formula; symmetry; case; functional; remark; result; experiment
NaKIn2O2; Cm; -; MACE-MPA-0 (machine-learned potential); -; bulk elastic modulus 23 GPa; -
orthorhombic Ti2Cr2CN3; #35; uniaxially strained by +0.5% along [001]; GGA-PBEsol; -; "average DOS within approximately ±0.4 eV of the Fermi level 0.537 states/eV per atom; highest spin moment of any atom 1.972 μB; strain energy 0.322 meV per atom; axial stress under uniaxial loading (tensile positive) 2.624 GPa"; -
monoclinic Sr2UCu2S5; #12; -; r²SCAN; -; volume per atom 22 Å^3/atom; -
rhombohedral As2S2Se; #160; -; PET-OMAD-S+D3(BJ) (machine-learned potential); -; "modulus of rigidity (Hill average) 28.66 GPa; Young's modulus (Voigt–Reuss–Hill average) 72.80 GPa; C11 106.3 GPa; C12 37.17 GPa; C13 33.81 GPa; C33 66.32 GPa"; -
rhombohedral RaCrF6; #166; with the lattice vectors of RaMoF6; r²SCAN; -; "⟨dNN⟩ 1.979 Å; ⟨d⟩ from the Cr site to its 6 NNs 1.843 Å"; -
cubic Cs3NaNb4O12; #229; -; AK13; doubtful; directionally averaged hole effective mass (harmonic mean) 1.811 m0; -
triclinic C10H6Cl2N2O4; #2; biaxial ε∥ = +1%, (001) plane; r2SCAN+D3(BJ); -; "a 4.770 Å; lattice parameter b 5.905 Å; lattice parameter c 10.38 Å; crystal density 1.718 g cm⁻³; ⟨dNN⟩ 1.213 Å; shortest Cl–neighbor distance in the first coordination shell 1.723 Å"; C10H6Cl2N2O4 (P-1): a = 4.782, b = 5.826, c = 10.702 Å (single crystal, 150 K, single-crystal X-ray diffraction, on the paper's own axes)
monoclinic TiW2NiSi4; #6; -; OFR2; -; average DOS within approximately ±0.2 eV of the Fermi level 0.640 states/eV per atom; -